Computed values

fluorite CdF2 in Fm-3m, cubic by GW (G0W0 from PBE) => calculated minimum direct energy gap 6.144 eV [measured: smallest direct gap = 8.4 eV]
RhIr3 in Pm-3m, cubic by DFT (PBEsol) => density of states N(E) averaged over approximately E_F ± 0.4 eV 1.054 states/eV per atom, Voigt–Reuss–Hill shear modulus 225.0 GPa, Hill-averaged Young's modulus 560.9 GPa, maximum phonon frequency at Γ (simulation cell) 215.7 cm-1, mixing energy relative to Ir and Rh in the Fm-3m structure -13.75 meV/atom, Poisson's ratio (Voigt–Reuss–Hill average) 0.246
WCSi in I4mm, tetragonal by DFT (r2SCAN) => density of states N(E) averaged over approximately E_F ± 0.2 eV 0.583 states/eV per atom, mean Fermi velocity ⟨v_F⟩ 5.019 10⁵ m/s, isotropically averaged Drude plasma energy 6.150 eV, ω_p (basal plane) 6.669 eV, free-carrier plasma energy in the c direction 4.951 eV, product of resistivity and electron mean free path, averaged over directions 7.509 10⁻¹⁶ Ω m²
Ag, under an applied pressure of 9 GPa by DFT (PBEsol) => a 3.970 Å, mass density 11.45 g/cm3, mean nearest-neighbour (NN) spacing 2.807 Å, shortest Ag–X distance (X in the first shell) 2.807 Å, longest Ag bond length in the first coordination shell 2.807 Å, ΔV/V -6.118 % [measured: Ag (Fm-3m) at ambient pressure: a = 4.08 Å, density = 10.5 g/cm³ (pure)]
Nb2TaHfC4 in P4/mmm, tetragonal by DFT (PBEsol) (remark: without LO-TO splitting) => highest Γ-point phonon frequency 653 cm-1
cubic perovskite TaKO3, -4.5% [001] uniaxial strain by DFT (r2SCAN) => volume 12 Å3/atom [measured: unstrained TaKO3 (Pm-3m): volume = 12.69 Å³/atom (298 K, diffraction)]
CdAs2 in I4122, tetragonal, under an applied pressure of 1 GPa by HSE06@PBE => calculated E_gap 0.9 eV [measured: CdAs2 (I4122) at ambient pressure: band gap = 1.0 eV (298 K)]
W3Mo2 in I4/mmm by DFT (PBEsol) => phonon-limited basal-plane resistivity at 300 K 5.686 μΩ-cm, ρ_c (phonon-limited, 300 K) 5.976 μΩ-cm, electron-phonon coupling strength λ 0.331, electron MFP at 300 K 14.28 nm
hexagonal TiB2, under an applied pressure of 4.5 GPa by DFT (PBEsol) => a 3.003 Å, lattice parameter c 3.163 Å, mass density 4.671 g/cm3, mean nearest-neighbour (NN) spacing 1.938 Å, shortest Ti–X distance (X in the first shell) 2.347 Å, longest Ti bond length in the first coordination shell 2.347 Å [measured: TiB2 (AlB2 type (C32), P6/mmm) at ambient pressure: a = 3.026, c = 3.213 Å (X-ray diffraction); TiB2 (AlB2 type, P6/mmm) at ambient pressure: density = 4.52 g/cm³ (X-ray density)]
Nowotny–Juza ZnLiAs, (001)-plane biaxial strain: -3% by TPSS => volume 17 Å3/atom
WVTa2C2 in P3m1, trigonal by DFT (r2SCAN) => incompressibility 272 GPa
tetragonal YC2 in I4/mmm, tetragonal, -2% [001] uniaxial strain by DFT (r2SCAN) (remark: without LO-TO splitting) => highest Γ-point phonon frequency 1720 cm-1
TiN, +1.2% [001] uniaxial strain by DFT (r2SCAN) => phonon-limited basal-plane resistivity at 300 K 16.81 μΩ-cm, ρ_c (phonon-limited, 300 K) 20.38 μΩ-cm, electron-phonon coupling strength λ 0.792, electron MFP at 300 K 3.530 nm [measured: unstrained TiN (Fm-3m): resistivity = 21.7 μΩ cm (bulk); unstrained TiN (rock-salt, Fm-3m): resistivity = 25 μΩ cm]
Li8ICl7 in Fm-3m by DFT (PBE) (remark: doubtful: it includes the strain energy of another functional's geometry) => excess enthalpy over a mechanical mixture of Fm-3m LiCl and Fm-3m LiI 33.75 meV/atom
InAl in P4/mmm, tetragonal by DFT (LDA) => calculated E_gap 0.0 eV
Al4PN3 in R3m, rhombohedral by DFT (r2SCAN) => volume 12 Å3/atom